Calculations on Sc3WO6 in Ia-3 with r2SCAN yield a net spin moment of 0.00 μB per atom.
With HSE06, we obtain for Li5MgSnBi in Pmm2, no. 25 a V/N of 19.1 Å^3/atom.
Calculations on PrSiB3 in I4_1/amd, no. 141 with PBE yield a V/N of 13.2 Å^3/atom.
With HSE06+D3, we obtain for YOI in P4/nmm, no. 129 a calculated E_gap of 4.40 eV.
With PBE, we obtain for I in Immm, no. 71 a formation enthalpy of 0.07 eV/atom.
Calculations on Cr2SbAsO6 in R3, no. 146 with r2SCAN yield a net spin moment of 0.00 μB per atom.
With r²SCAN+rVV10, we obtain for MgAl2O3(TeO3) in R-3, no. 148 a net spin moment of 0.00 μB per atom.
With HSE06, we obtain for S3O4Cl6 in C2, no. 5 a calculated E_gap of 4.07 eV.
With r2SCAN, we obtain for Ti4NiCd in P4/mmm a V/N of 16.4 Å^3/atom.
With r²SCAN+rVV10, we obtain for LuInS3 in P63mc a formation enthalpy of -1.51 eV/atom.
When Ca2Mn3O8 (C2/m) is measured, the volume is 11.53 Å³/atom (diffraction). With r²SCAN+U, we obtain for Ca2Mn3O8 in C2/m, no. 12 a V/N of 11.5 Å^3/atom.
Calculations on Li2Mn3O2Se2 in P21/m with r2SCAN yield a maximum local magnetic moment of 3.92 μ_B, a saturation magnetization of 0.00 T and an energy of the lowest non-ferromagnetic order relative to the ferromagnetic state of -216.7 meV per magnetic atom.
Calculations on KNiH3 in P6_3/mmc, no. 194 with r²SCAN+rVV10 yield a net spin moment of 0.00 μB per atom.
With HSE06, we obtain for TlSrTaO4 in Cmc2_1, no. 36 a net spin moment of 0.00 μB per atom.
With r2SCAN, we obtain for CuMoO4 in I4_1/a, no. 88 a maximum local magnetic moment of 0.65 μ_B, a saturation magnetization of 0.00 T and an energy of the lowest non-ferromagnetic order relative to the ferromagnetic state of -12 meV per magnetic atom.
With PBE0, we obtain for Li2BeOF2 in Cmc2_1, no. 36 a V/N of 8.9 Å^3/atom.
Calculations on CsBaCo2O6 in P4/nmm, no. 129 with r2SCAN yield a V/N of 13.0 Å^3/atom.
Calculations on La2Fe2N5 in P4/mmm, no. 123 with r2SCAN yield a calculated E_gap of 0.00 eV.
With r2SCAN, we obtain for Cs2Au5 in P63/mmc a V/N of 29.1 Å^3/atom.
Calculations on La2Sb2AsTe in P4/nmm, no. 129 with r²SCAN+rVV10 yield a calculated E_gap of 0.00 eV.
Calculations on Lu2O2(CN2) in P-3m1, no. 164 with HSE06 yield a calculated E_gap of 5.16 eV.
With r2SCAN, we obtain for KMgAlF6 in P4mm a volumetric mass density of 2.87 g/cm3, an energy relative to competing phases of 47 meV per atom and a cohesive energy Ec of 4.94 eV/atom.
Calculations on Na3GdO3 in I4_132, no. 214 with r2SCAN yield a volumetric mass density of 4.06 g/cm3, an energy relative to competing phases of 76 meV per atom and a cohesive energy Ec of 4.45 eV/atom.
Calculations on CsInI2 in Amm2, no. 38 with r²SCAN+rVV10 yield a formation enthalpy of -1.12 eV/atom.